Computed values

compound, symmetry, system, method, remark, result, observed
tin germanide (SnGe), F-43m, P = 1.5 GPa, PBE, -, lattice constant a 6.152 Å; density 5.457 g/cm³; mean distance to the nearest neighbour 2.664 Å; shortest distance from Ge to its first shell of neighbours 2.664 Å; longest distance from Ge to its first shell of neighbours 2.664 Å; change in volume -3.059 %, -
sodium ruthenium iridium oxide (Na4RuIrO6), C2, +1.5% [100] uniaxial strain, PBE, -, largest spin moment on one atom 1.585 μB, -
Ga3AlP2As2, Amm2, -1.2% uniaxial strain along [010], PBEsol+D3(BJ), doubtful: it includes the strain energy of another functional's geometry, energy relative to the unstrained cell -2.020 meV/atom, -
SnSi4C5, P3m1, "-3% strain along the [1-100] axis, no transverse cell relaxation", PBE, -, electron effective mass 0.37 electron masses, -
B2NAs, P-4m2, -, PW91, -, lowest optical phonon at the zone centre (negative if imaginary) 320.8 cm⁻¹, -
TlAl2CAs, P4mm, -, revTPSS, doubtful, density of states within about 0.2 eV of the Fermi level 0.084 states/eV per atom, -
rubidium nickel fluoride (Rb2NiF6), Fm-3m, under biaxial strain of +3% in the (001) plane, r2SCAN, -, calculated smallest direct gap 2.591 eV, -
MoReS3Se, Pmm2, -, SCAN, -, calculated band gap 0.0 eV, -
indium gallium aluminum phosphide (In2GaAlP4), Cm, -, revTPSS, doubtful: it includes the strain energy of another functional's geometry, formation energy -0.3 eV per atom, -
hafnium tantalum carbide (HfTa3C4), Pm-3m, P = 2.5 GPa, PBE, doubtful, density of states within about 0.2 eV of the Fermi level 0.284 states/eV per atom, -
lead hafnium titanium oxide (Pb2HfTiO6), Pmm2, under biaxial strain of +2.4% in the (100) plane, r2SCAN, -, calculated band gap 2.7 eV, -
niobium arsenide (NbAs), P-6m2, -, optB88-vdW, without LO-TO splitting, highest zone-center phonon 251 cm⁻¹, "NbAs (I41md): highest zone-centre phonon 268 cm⁻¹ (at room temperature, by Raman spectroscopy, on a single crystal)"
aluminum hydride (AlH3), R-3c, under biaxial strain of -2.4% in the (0001) plane, r2SCAN, -, "energy relative to the unstrained cell 2.605 meV/atom; mean in-plane stress, positive in tension -1.886 GPa", -
lanthanum yttrium scandium oxide (LaYSc2O6), R32, P = 8 GPa, SevenNet-0 (machine-learned potential), -, volume 13 Å³ per atom, -
Ga6PAs5, P3m1, -, PET-OMat-S (machine-learned potential), -, bulk modulus 62 GPa, -
gallium aluminum phosphide (Ga4AlP5), I-4, -, GFN1-xTB (tight binding), -, elastic constant C44 47.21 GPa; Poisson's ratio (Hill average) 0.272; Vickers hardness (empirical estimate) 5.626 GPa; longitudinal speed of sound in a polycrystal 5.885 km/s; transverse speed of sound in a polycrystal 3.293 km/s; elastic Debye temperature 387.9 K, -
SnSi3Ge4, Cm, under biaxial strain of +1.5% in the (100) plane, LDA, -, density of states within about 0.2 eV of the Fermi level 0.035 states/eV per atom, -
CaMnSSe, Cm, +0.8% uniaxial strain along [100], PBEsol, -, volume 21 Å³ per atom, -
SnGeSi6, P-42m, -, PBE, doubtful: the gap is so narrow that the bands may be crossed or inverted, calculated smallest direct gap 0.122 eV, -
hafnium iridium silicide (HfIrSi2), Pmma, -, PBE, -, density of states within about 0.2 eV of the Fermi level 0.545 states/eV per atom, -
strontium zirconium oxide (SrZrO3), Pm-3m, same cell size and shape as SrRuO3, CHGNet 0.3.0 (machine-learned potential), -, bulk modulus 304 GPa, "unstrained SrZrO3 (Pnma): bulk modulus 157 GPa (powder, quoted from McKnight et al. and Knight and Bull)"
GeSe, -, "sheet, -1% biaxial strain in its plane", PET-OMAD-S (machine-learned potential), without LO-TO splitting, highest zone-center phonon 225 cm⁻¹, -
Ga8P5As3, Pm, -, GFN1-xTB (tight binding), -, lowest optical phonon at the zone centre (negative if imaginary) 49.74 cm⁻¹, -
SnPt2S3Se3, P3m1, "+1.5% strain along the [11-20] axis, no transverse cell relaxation", PET-OMat-S+D3(BJ) (machine-learned potential), doubtful: it relaxed to a cell whose proportions differ from the given one's by over 8%, "energy relative to the unstrained cell 2.255 meV/atom; uniaxial stress, positive in tension 2.365 GPa", -
intermetallic NiAgPt2, R-3m, same cell size and shape as NiAgCu2, PBEsol, -, mean distance to the nearest neighbour 2.513 Å; mean distance from the Pt site to its 12 nearest neighbours 2.609 Å, -
RhCu5Al6, Pmmm, -, r2SCAN, "doubtful: the k-mesh, or the interpolation on it, may be too coarse", lattice constant a 2.994 Å; lattice constant b 6.004 Å; lattice constant c 8.655 Å, -
KAgH2S2, P-4m2, P = 8 GPa, PBE+D3(BJ), -, volume 15 Å³ per atom, -
GeSiSb2, R3m, -, PBE+D3(BJ), -, formation energy 0.3 eV per atom, -
Hg2SbI, P3m1, -, SevenNet-0 (machine-learned potential), -, elastic constant C11 17.41 GPa; elastic constant C12 25.33 GPa; elastic constant C13 22.38 GPa; elastic constant C33 44.27 GPa; elastic constant C44 -14.90 GPa, -
HfZrC2, P4/mmm, -0.5% uniaxial strain along [001], PBE, -, "density of states within about 0.2 eV of the Fermi level 0.140 states/eV per atom; energy relative to the unstrained cell 0.474 meV/atom; uniaxial stress, positive in tension -2.275 GPa", -
wurtzite GaP, P63mc, at 2 GPa, HSE06, -, calculated band gap 2.2 eV, "GaP (wurtzite, P63mc): band gap 2.13 eV (nanostructure, 4 K)"
scandium yttrium nitride (ScYN2), P4/mmm, -, MS2, doubtful: it includes the strain energy of another functional's geometry, formation energy -1.9 eV per atom, -